Simulation summary

r²SCAN+D3(BJ) predicts that I6SeSr6Te2 (C2/m, #12) has a volume of 41 Å³/atom. r²SCAN predicts that Bi2S2Se (Immm, #71) has a volume of 30 Å³/atom. rev-vdW-DF2 gives STe2Zr (P21/m, #11) a volume of 26 Å³/atom. r²SCAN+D4 gives AlLaZn (Imm2, #44) a volume of 23 Å³/atom. GGA-PBEsol gives YLuCl6 (Fm-3m) a volume of 34 Å³/atom. PBEsol+D3 predicts that Mg2STe (I-42d, #122) has a volume of 27 Å³/atom. HSE06 predicts that AsRhS (Pca21, #29) has a volume of 16 Å³/atom. GGA-PBEsol gives Cl4CuSr (I4/mcm, #140) a volume of 24 Å³/atom. PET-OMAD-S+D3(BJ) (machine-learned potential) predicts that Ir8Te5S7 (P1) has a volume of 18 Å³/atom. Measurements on SmRh (Pm-3m) find a volume of 20.78 Å³/atom (diffraction). r²SCAN gives SmRh (Pm-3m) a volume of 21 Å³/atom. r²SCAN predicts that CaMnIrO4 (P2/m) has a volume of 12 Å³/atom. LAK gives Cl4Fr3K (Cmmm, #65) a volume of 41 Å³/atom.